First-principles data

[SCAN] tetragonal RuO2 (space group P42/mnm, #136), ε_biax = -0.5% in the (110) plane: density of states within about 0.2 eV of the Fermi energy = 0.485 states/eV per atom
[MACE-MPA-0 (machine-learned potential)] orthorhombic ordered In0.25Al0.75As0.25P0.25Sb0.5 (space group I212121, #24): formation energy per atom = -0.25 eV per atom
[MACE-MPA-0 (machine-learned potential)] tetragonal Al2CoIr2FeZr2 (space group P-4m2, #115): lowest optical phonon frequency at Γ (imaginary shown as negative) = 92.76 cm⁻¹
[PBEsol+D3] monoclinic C5H5NO3S (space group P21/c, #14), at a pressure of 6 GPa: effective mass of electrons = 1.67 mₑ
[r²SCAN] cubic TiBaO3, at a pressure of 8 GPa: atomic volume = 12.3 Å^3/atom [expt.: TiBaO3 (Pm-3m) at ambient pressure: volume = 12.87 Å³/atom (diffraction)]
[GGA-PBEsol] orthorhombic GaScYN3 (space group Imm2, #44): lowest optical phonon frequency at Γ (imaginary shown as negative) = -163.6 cm⁻¹, average electronic part of the relative permittivity = 9.972, long-wavelength refractive index n∞ averaged over polarisation directions = 3.158
[r²SCAN] rhombohedral ordered Cd0.4Hg0.6S0.6Se0.4 (space group R-3m, #166): formation energy per atom = -0.28 eV per atom
[B3LYP] monoclinic HgCd2S2Te (space group Cm, #8): computed bandgap energy = 1.16 eV
[HSE06+D3(BJ)] In2Ga2S3Se (space group R3m): formation energy per atom = -0.70 eV per atom
[MS-PBEl] Al8C2S7O (space group Cm), +1.5% biaxial strain in the (010) plane, other dimensions held: E_strained − E_unstrained = 3.485 meV atom⁻¹, direction-averaged in-plane stress σip (positive for tension) = 2.004 GPa
[SevenNet-l3i5 (machine-learned potential)] rhombohedral Co6Ta7 (space group R-3m, #166), ε_biax = +1% in the (0001) plane: E_strained − E_unstrained = 2.696 meV atom⁻¹, direction-averaged in-plane stress σip (positive for tension) = 2.962 GPa
[GGA-PBEsol] Nb2WAl12 (space group Cm): density of states within about 0.4 eV of the Fermi energy = 0.443 states/eV per atom
[r2SCAN+rVV10] trigonal ReHfS2Se2 (space group P-3m1, #164): total magnetic moment per atom = 0.28 Bohr magnetons per atom
[GGA-PBEsol] monoclinic Sn3HgPb2S6 (space group C2/m, #12): volumetric mass density = 6.632 g/cm3, average nearest-neighbour interatomic distance = 2.692 Å, lattice constant a = 17.69 Å, b-axis length = 4.127 Å, unit-cell edge length c = 8.290 Å, β (conventional cell) = 105.7 °
[r²SCAN] TiNb2Mo3 (space group Cmmm): computed bandgap energy = 0.00 eV
[WC] As4S3Te3, sheet, +3% biaxial strain in its plane (remark: doubtful): electron affinity = 5.40 eV